compound; space group; case; functional; result; experiment
NiSc₆Te₂; No. 189; -; LAK; mean density of states in a window of roughly ±0.2 eV centred on E_F 1.031 states/eV per atom; -
ReMoTe₄; -; 2D sheet; r2SCAN meta-GGA; WF 4.5 eV; -
AlIn₃Sc₂N₆; No. 25; pressurized to 2 GPa; PET-MAD-S 1.6 (machine-learned potential); volume 11 A^3/atom; -
AuCu3-type Sn₃Y; No. 221; -; DFT (PBE); ΔH_f -0.4 eV/atom; formation enthalpy -0.5421 eV/atom (calorimetry)